Simulation summary

Task: estimate the PBEsol result for cubic PdGeTe [No. 216] (remark: without LO-TO splitting).
Answer: highest phonon wavenumber at q = 0 (without LO–TO splitting) 137 cm^-1

Task: estimate the rigid-ion Morse (force field) result for hexagonal gadolinium oxide [No. 164] (under +3.38% shear between [1-100] and [0001]) (remark: without LO-TO splitting).
Answer: highest phonon wavenumber at q = 0 (without LO–TO splitting) 504 cm^-1
As measured, unstrained Gd2O3 (Ia-3) has a highest zone-centre phonon of 569 cm⁻¹ (powder, Raman).

Q: What does HISS give for cubic hafnium(IV) nitride [No. 220] (under uniaxial strain of -1.5% in the [110] direction) (remark: without LO-TO splitting)?
A: The highest phonon wavenumber at q = 0 (without LO–TO splitting) is 740 cm^-1.

Task: estimate the r2SCAN+D3(BJ) result for K2AgSbO4 [I-4] (remark: without LO-TO splitting).
Answer: highest phonon wavenumber at q = 0 (without LO–TO splitting) 703 cm^-1

Task: estimate the HISS result for trigonal PdCuNiSn2 [No. 156] (remark: without LO-TO splitting).
Answer: highest phonon wavenumber at q = 0 (without LO–TO splitting) 223 cm^-1

Task: estimate the PET-OMat-S (machine-learned potential) result for monoclinic NiGe3Se2Te2 [No. 8] (at the lattice parameters of SnGe3Se2Te2) (remark: without LO-TO splitting).
Answer: highest phonon wavenumber at q = 0 (without LO–TO splitting) 216 cm^-1

Q: What does PBEsol give for BaHfS3 [R-3c] (remark: without LO-TO splitting)?
A: The highest phonon wavenumber at q = 0 (without LO–TO splitting) is 442 cm^-1.

Task: estimate the r2SCAN result for orthorhombic GaAl2P3 [No. 21] (remark: without LO-TO splitting).
Answer: highest phonon wavenumber at q = 0 (without LO–TO splitting) 455 cm^-1